Calculated properties

Within DFT-PBEsol, BaAl$_2$V$_2$O$_8$ (space group No. 147) is found to have a largest spin moment on one atom of 0.914 μB.
Within SevenNet-l3i5 (machine-learned potential), Ti$_2$CrRu (space group No. 225) (remark: without LO-TO splitting) is found to have a top optical phonon of 214 cm⁻¹.
Ta$_3$Ti$_3$Ir$_2$ (space group No. 155) was studied in PBEsol+SOC, where its density of states within about 0.2 eV of the Fermi level equals 0.724 states/eV per atom.
Within PET-OMat-S (machine-learned potential), Nb$_4$Mo$_2$Si$_3$Ge (space group No. 71) is found to have a volume of 15.8 Å³ per atom.
Within LDA+U, Tl$_2$FeF$_5$ (space group No. 123) is found to have a largest spin moment on one atom of 4.266 μB.
SnHgCd$_2$Te$_4$ (space group #1) was studied in DFT (LDA), where its hole mass (harmonic mean over directions) equals 0.360 m_e.
Hf$_4$Ag$_3$PdCu$_4$ (space group No. 65) was studied in DFT-PBEsol, where its density of states within about 0.4 eV of the Fermi level equals 0.444 states/eV per atom, its highest zone-centre vibration of the computed cell equals 206.8 cm⁻¹ and its energy relative to the I4mm order equals -0.272 meV/atom.
Within DFT-PBEsol, SrV$_2$O$_4$ (space group No. 63) is found to have a volume of 10.9 Å³ per atom.
Within MACE-MPA-0 (machine-learned potential), ZrWN2 (space group P-6) (-3% biaxial strain in the (0001) plane) is found to have a volume of 11.2 Å³ per atom.
RhPt$_5$Ru$_4$ (space group No. 123) was studied in SOGGA (remark: doubtful), where its density of states within about 0.2 eV of the Fermi level equals 1.415 states/eV per atom.
Co3CuNi2 (space group P3m1) was studied in DFT-r2SCAN, where its net moment equals 1.11 μB per atom.
Within rVV10, C$_5$H$_8$F$_4$N$_2$O (space group No. 15) ((001) in-plane biaxial strain of -0.75%) is found to have a volume of 8.6 Å³ per atom. Measurements on unstrained C5H8F4N2O (C2/c) find a volume of 9.04 Å³/atom (93 K, diffraction).
β-BeO (+3% biaxial strain in (100), no Poisson relaxation) was studied in SCAN, where its onset of strong absorption (10 per μm) equals 8.269 eV, its reflectance at 589 nm equals 6.389 %, its refractive index at 589 nm equals 1.677, its extinction coefficient at 589 nm equals 0.000, its refractive index at 193 nm equals 1.824 and its extinction coefficient at 193 nm equals 0.000. In the lab, unstrained BeO (hexagonal, P63mc) shows a refractive index of 1.72 (at 589 nm).
Within SevenNet-0+D3(BJ) (machine-learned potential), C$_{12}$H$_{12}$S$_4$ (space group No. 14) (under an applied pressure of 4 GPa) is found to have a volume of 8.4 Å³ per atom. Experimentally, C12H12S4 (P21/c) at ambient pressure has a volume of 10.66 Å³/atom (296 K, diffraction).
Within LDA+SOC, CsKCa2Bi2 (space group P4mm) is found to have a mean electron mass of 0.16 electron masses.
Sr$_2$ZnNSb (space group No. 11) was studied in MGGAC, where its calculated band gap equals 0.87 eV.
Hg2Zn4SSe5 (space group Cm) was studied in DFT-HSE06, where its calculated band gap equals 1.38 eV.
CdGeI$_4$ (space group No. 12) (under an applied pressure of 4 GPa) was studied in r2SCAN+rVV10, where its lattice constant a equals 14.76 Å, its lattice constant b equals 4.097 Å, its lattice constant c equals 7.028 Å, its density equals 6.130 g/cm³, its mean distance to the nearest neighbour equals 2.931 Å and its shortest distance from I to its first shell of neighbours equals 2.928 Å.
Within HSEsol, CaZrSiGeO$_7$ (space group No. 1) is found to have a calculated band gap of 6.33 eV.
Within WC, Ag$_2$Ge$_4$O$_9$ (space group No. 29) (remark: doubtful: it includes the strain energy of another functional's geometry) is found to have an energy of formation of -1.17 eV per atom.
Li$_2$PbNb$_2$O$_7$ (space group No. 139) was studied in SevenNet-0 (machine-learned potential), where its lowest optical phonon at the zone centre (negative if imaginary) equals -129.4 cm⁻¹.
MgHgTe$_2$ (space group No. 39) was studied in SevenNet-0 (machine-learned potential), where its bulk modulus equals 35 GPa.
Within DFT-r2SCAN, TiTaNiGa5 (space group P4/mmm) (on the lattice of TiTaNiAl5) is found to have an elastic constant C13 of 77.26 GPa, an elastic constant C33 of 231.7 GPa, an elastic constant C44 of 70.91 GPa, a largest spin moment on one atom of 0.672 μB, a Poisson's ratio (Hill average) of 0.262 and a longitudinal speed of sound in a polycrystal of 5.100 km/s.
Te$_3$As$_4$ (space group No. 166) ((0001) in-plane biaxial strain of -2.4%) was studied in rev-vdW-DF2, where its calculated band gap equals 0.00 eV.
Ti$_4$CdAg (space group No. 59) was studied in MACE-MPA-0 (machine-learned potential), where its energy of formation equals -0.07 eV per atom.
Within HSE06+D3(BJ), SbPTe (space group No. 129) (remark: doubtful) is found to have a density of states within about 0.2 eV of the Fermi level of 0.438 states/eV per atom.
Within DFT-r2SCAN, WMo2CrC4 (space group Cm) is found to have a density of 9.951 g/cm³, a mean distance to the nearest neighbour of 2.134 Å, a lattice constant a of 11.48 Å, a lattice constant b of 5.554 Å, a lattice constant c of 5.757 Å and a β of the conventional cell of 120.1 °.
Within DFT-r2SCAN, ScAlPAs (space group No. 109) is found to have a density of 3.956 g/cm³, a mean distance to the nearest neighbour of 2.507 Å, a lattice constant a of 5.362 Å, a lattice constant c of 10.38 Å and a mean distance from the Sc site to its 5 nearest neighbours of 2.671 Å.
Nb2PtLi3 (space group Pmm2) was studied in vdW-DF-cx, where its density of states within about 0.2 eV of the Fermi level equals 0.605 states/eV per atom.
Within DFT-HSE06, stillwellite-type PbBPO$_5$ is found to have a calculated smallest direct gap of 6.193 eV and a median energy of the optical transitions of 11.63 eV.
Within r2SCAN+D3(BJ)-ATM, C$_6$F$_4$Br$_2$ (space group No. 14) is found to have a mean electron mass of 0.68 electron masses.
Within DFT-r2SCAN, TaCu2 (space group I4/mmm) is found to have an energy of formation of 0.11 eV per atom.